{"compound": "Ti2BiSb3", "space_group": "Fmm2", "method": "PBEsol+DMFT", "largest lasting moment of a d shell in the paramagnet [μB]": 0.098, "largest instantaneous moment of a d shell [μB]": 1.652, "mass enhancement of the quasiparticles": 1.146}
{"compound": "elpasolite Cs2KVF6", "method": "LDA", "density of states within about 0.2 eV of the Fermi level [states/eV per atom]": 0.822, "spin polarisation near the Fermi level [%]": 100, "largest spin moment on one atom [μB]": 1.813}
{"compound": "MgHf3N4", "space_group": "I4/mmm", "method": "WC", "density of states within about 0.2 eV of the Fermi level [states/eV per atom]": 0.200}
{"compound": "TaZrCoSi2", "space_group": "C2/m", "method": "PET-OMat-S (machine-learned potential)", "shear modulus (Hill average) [GPa]": 105.9, "Young's modulus (Hill average) [GPa]": 265.3, "Poisson's ratio (Hill average)": 0.252, "longitudinal speed of sound in a polycrystal [km/s]": 6.120, "transverse speed of sound in a polycrystal [km/s]": 3.523, "elastic Debye temperature [K]": 471.6}
{"compound": "CoPtSi4", "space_group": "P4/mmm", "method": "r2SCAN", "density of states within about 0.2 eV of the Fermi level [states/eV per atom]": 0.194}
{"compound": "C7H7BrN2S", "space_group": "P-1", "system": "at 1 GPa", "method": "optPBE-vdW", "volume [Å³/atom]": 11.3, "experimental value": "C7H7BrN2S (P-1) at ambient pressure: volume = 11.90 Å³/atom (100 K, diffraction)"}
{"compound": "Ga3B5N6As2", "space_group": "Pmm2", "method": "MS-B86bl", "remark": "doubtful: it includes the strain energy of another functional's geometry", "formation energy [eV/atom]": 0.13}
{"compound": "Ba4Au2SbP", "space_group": "P2/m", "method": "PBEsol", "density [g/cm³]": 6.261, "mean distance to the nearest neighbour [Å]": 3.262, "lattice constant a [Å]": 7.509, "lattice constant b [Å]": 4.905, "lattice constant c [Å]": 8.526, "β of the conventional cell [°]": 112.2}
{"compound": "CoPb2", "space_group": "C2/m", "method": "PET-OMat-S (machine-learned potential)", "shear modulus (Hill average) [GPa]": 17.38, "Young's modulus (Hill average) [GPa]": 46.39, "Poisson's ratio (Hill average)": 0.335, "longitudinal speed of sound in a polycrystal [km/s]": 2.470, "transverse speed of sound in a polycrystal [km/s]": 1.231, "elastic Debye temperature [K]": 144.9}
{"compound": "TiMnIrNi", "space_group": "P4_2/mmc", "system": "on the lattice of TiMnIrRu", "method": "PBEsol", "density of states within about 0.2 eV of the Fermi level [states/eV per atom]": 0.749, "spin polarisation near the Fermi level [%]": -39.39, "elastic constant C11 [GPa]": 263.0, "elastic constant C12 [GPa]": 59.00, "elastic constant C13 [GPa]": 182.8, "elastic constant C33 [GPa]": 200.3}
{"compound": "Bi2GeN2O2", "space_group": "P-3m1", "method": "vdW-DF-C09", "mean electron effective mass [m_e]": 0.40}
{"compound": "Co4Pt3Ni3", "space_group": "P3m1", "method": "HSE06", "remark": "doubtful: the cell isn't fully relaxed", "density of states within about 0.2 eV of the Fermi level [states/eV per atom]": 0.312, "spin polarisation near the Fermi level [%]": -16.21, "largest spin moment on one atom [μB]": 2.315}
{"compound": "Na3V2MnO6", "space_group": "P-1", "method": "PBE+U", "net magnetic moment [μB/atom]": 0.00}
{"compound": "Nb4ReMo", "space_group": "Cmmm", "method": "LDA", "theoretical band gap [eV]": 0.00}
{"compound": "Zr3TiPt4Pd8", "space_group": "I4/mmm", "method": "r2SCAN", "formation energy [eV/atom]": -0.90}
{"compound": "RbN3", "space_group": "R-3m", "method": "MACE-MPA-0 (machine-learned potential)", "formation energy [eV/atom]": -0.20, "experimental value": "RbN3 (I4/mcm): formation enthalpy = -0.4184 kJ/mol (298 K, tabulated standard enthalpy of formation)"}
{"compound": "HfZrSeO5", "space_group": "Pm", "system": "-1.5% uniaxial strain along [010], other dimensions held", "method": "rev-vdW-DF2", "mean electron effective mass [m_e]": 0.54}
{"compound": "Na2PdSe2", "space_group": "Cmc2_1", "method": "LDA", "theoretical smallest direct gap [eV]": 1.094}
{"compound": "Co2AgCuAl6", "space_group": "P3m1", "method": "PBEsol", "formation energy [eV/atom]": -0.30}
{"compound": "NbNi2Pt3Al2", "space_group": "P3m1", "method": "PET-OMat-S (machine-learned potential)", "volume [Å³/atom]": 14.7}
{"compound": "Ti5Se4", "space_group": "I4/m", "system": "at 7.5 GPa", "method": "PET-OMat-S (machine-learned potential)", "volume [Å³/atom]": 17.0}
{"compound": "In3B2Sb5", "space_group": "I-4m2", "method": "LDA", "density of states within about 0.2 eV of the Fermi level [states/eV per atom]": 0.114}
{"compound": "InGaBi2", "space_group": "Pmm2", "method": "PBEsol", "volume [Å³/atom]": 34.6}
{"compound": "LaZn3Al", "space_group": "I4mm", "system": "+1.6% uniaxial strain along [110]", "method": "r2SCAN", "density of states within about 0.2 eV of the Fermi level [states/eV per atom]": 0.400, "energy relative to the unstrained cell [meV/atom]": 1.493, "uniaxial stress, positive in tension [GPa]": 1.528}
{"compound": "WIr5", "space_group": "Amm2", "system": "+1.2% biaxial strain in the (100) plane", "method": "OFR2", "density of states within about 0.2 eV of the Fermi level [states/eV per atom]": 0.804}
{"compound": "PtPdSi2", "space_group": "P4/mmm", "method": "r2SCAN", "remark": "doubtful: it includes the strain energy of another functional's geometry", "energy relative to the Fm-3m structure [meV/atom]": 29.51}
{"compound": "HfZrS6", "space_group": "Pm", "method": "LDA", "theoretical smallest direct gap [eV]": 1.013}
{"compound": "W18O49", "space_group": "P2/m", "system": "+0.75% biaxial strain in the (001) plane", "method": "HSE12", "theoretical band gap [eV]": 0.00}
{"compound": "Co4PdPt", "space_group": "Cm", "method": "MACE-MPA-0 (machine-learned potential)", "volume [Å³/atom]": 12.8}
{"compound": "CuAgSbO3", "space_group": "Pc", "method": "HSE06", "volume [Å³/atom]": 13.7}
{"compound": "Pd3Co2In2", "space_group": "C2/m", "system": "-3% biaxial strain in the (100) plane", "method": "r2SCAN", "density of states within about 0.2 eV of the Fermi level [states/eV per atom]": 0.573, "spin polarisation near the Fermi level [%]": -37.84, "largest spin moment on one atom [μB]": 1.794}
{"compound": "FeSi2", "space_group": "Cmce", "system": "+3% biaxial strain in the (100) plane", "method": "GLLB-SC", "mean electron effective mass [m_e]": 4.06}